HSE06 predicts that trigonal Sr2Ni3 (P-3m1) (remark: without LO-TO splitting) has a highest zone-center phonon frequency of 261 cm-1.
HSE06 gives cubic NbPt3 (Pm-3m) (constrained to the NbCo3 lattice) (remark: without LO-TO splitting) a highest zone-center phonon frequency of 350 cm-1.
r2SCAN gives CsCl-type RhIn (Pm-3m) (-0.8% biaxial strain in the (110) plane) (remark: without LO-TO splitting) a highest zone-center phonon frequency of 187 cm-1.
PET-OMAD-S (machine-learned potential) gives BeGeN2 (I-42d) (remark: without LO-TO splitting) a highest zone-center phonon frequency of 760 cm-1.
rVV10 predicts that trigonal Ti3S2Te4 (P3m1) (under 2 GPa) (remark: without LO-TO splitting) has a highest zone-center phonon frequency of 323 cm-1.
N12 gives orthorhombic InGaP2 (Cmmm) (under 3 GPa) (remark: without LO-TO splitting) a highest zone-center phonon frequency of 406 cm-1. Experiment gives InGaP2 (alloy, F-43m) at ambient pressure a highest zone-centre phonon of 372 cm⁻¹ (infrared transmission).
HSE06 gives cubic Pt3Rh (Pm-3m) (constrained to the Mn3Rh lattice) (remark: without LO-TO splitting) a highest zone-center phonon frequency of 385 cm-1.
r2SCAN predicts that Ba2HfS4 (I4/mmm) (-2.25% biaxial strain in the (001) plane, other dimensions held) (remark: without LO-TO splitting) has a highest zone-center phonon frequency of 410 cm-1.